Calculated properties

| Compound | Space group | System | Theory | Theoretical Eg (direct) [eV] | measured |
|---|---|---|---|---|---|
| BaTeSe | Fmmm | +1% biaxial strain in the (010) plane, other dimensions held | vdW-DF | 1.022 | - |
| ordered Si2.5Ge0.5N4 | Pm | +2.4% uniaxial strain along [010] | HSE06@PBE | 5.482 | - |
| ZnTa2O6 | P42/mnm | - | HSE06@PBE | 4.707 | ZnTa2O6 (Pbcn): band gap 4.36 eV |
| CsRbSiBrI5 | Imm2 | +0.8% biaxial strain in the (001) plane | DFT-PBEsol | 0.164 | - |
| cubic LAO | Pm-3m | - | RPBE | 3.734 | LaAlO3 (perovskite, R-3c): band gap 5.6 eV |
| Hf2TiS6 | - | 2D sheet, +1.5% biaxial strain in its plane | DFT-PBE | 0.739 | - |
| SiGe | P-6m2 | -1.5% biaxial strain in the (10-10) plane, other dimensions held | DFT-HSE06 | 0.949 | - |
| Ge6SSe2Te3 | C2/m | - | PW91 | 0.317 | - |
| yttrium tantalate | P21 | - | HSE06@PBE | 5.246 | YTaO4 (C2/c): band gap 5.0 eV (transmittance) |
| elpasolite cesium lithium yttrium chloride | - | -0.8% uniaxial strain along [001] | HSE06@PBE | 6.545 | unstrained Cs2LiYCl6 (Fm-3m): band gap 7.5 eV (estimate from optical spectroscopy) |
| ordered Sn0.5Si0.5O2 | Cmmm | -1.5% biaxial strain in the (001) plane, other dimensions held | DFT-HSE06 | 4.449 | - |
| 8H-SiC | P63mc | -4.5% uniaxial strain along [0001] | DFT-r2SCAN | 3.226 | unstrained SiC (3C, F-43m): smallest direct gap 6.0 eV (298 K) |